Computed values

formula; space group; system; functional; remark; volume [Å³/atom]; measured
Co3Ru; Cmmm; -; MACE-MPA-0 (machine-learned potential); -; 11.8; -
ZrHf3O8; Pmm2; -; PBE; -; 11.3; -
Al4PAs2Sb; Pm; -; PBE; -; 24.4; -
TiNbN2; P4/mmm; +1% uniaxial strain along [001]; rev-vdW-DF2; -; 10.3; -
Al2BiScO6; P-3m1; -; MACE-MPA-0 (machine-learned potential); -; 11.8; -
TiCs2Ge3O9; P6_3/m; -1.5% equibiaxial strain in (0001); PET-MAD-S 1.6 (machine-learned potential); -; 15.4; unstrained TiCs2Ge3O9 (P63/m): volume 15.46 Å³/atom (diffraction)
Mo2SSe3; P3m1; -0.75% biaxial strain in the (0001) plane; GFN1-xTB (tight binding); doubtful: it relaxed to a cell whose proportions differ from the given one's by over 8%; 19.4; -
AuNiIn; P63/mmc; -; PBEsol; -; 15.7; -
TiZrSi2; Pmc2_1; -; PBEsol; -; 16.0; -
Sr2RuNbO6; I4/m; -1% biaxial strain in the (001) plane; PBEsol; -; 12.2; -
B2 MgAu; Pm-3m; -; LDA; -; 16.6; volume 17.48 Å³/atom (diffraction)
Sc3InN4; R-3m; +1.6% biaxial strain in the (0001) plane; PET-MAD-S 1.6 (machine-learned potential); -; 11.9; -
hexagonal MgCsCl3; P6_3/mmc; +1.5% strain applied along the [0001] axis; LDA; -; 26.2; -
K2SbNbO6; P4/mmm; -; PW91; -; 13.0; -
PbZrSrBaO6; Pmmm; -; LDA; -; 14.5; -
TlIn; R-3m; -; LDA; -; 26.2; -
Cu3Mg3P4; P-43m; -; LDA; -; 17.3; -
Ni2PdPtSi4; Pm; +2.25% strain applied along the [010] axis; PET-OMat-S (machine-learned potential); -; 13.7; -
SnWS2Se2; P2/m; at 2 GPa; optB88-vdW; -; 22.0; -
TiHfSr2O6; Amm2; +2.4% strain applied along the [100] axis; r2SCAN; -; 13.2; -
NaCl-type BaSe; -; -; MACE-MPA-0 (machine-learned potential); -; 37.1; volume 35.94 Å³/atom (diffraction)
HfSnS4; Cmmm; -; PBEsol; -; 22.5; -
Mg2MoN2F; P-6m2; -; PBEsol; -; 11.3; -
AlCdZn; P4mm; -; SevenNet-0 (machine-learned potential); -; 19.4; -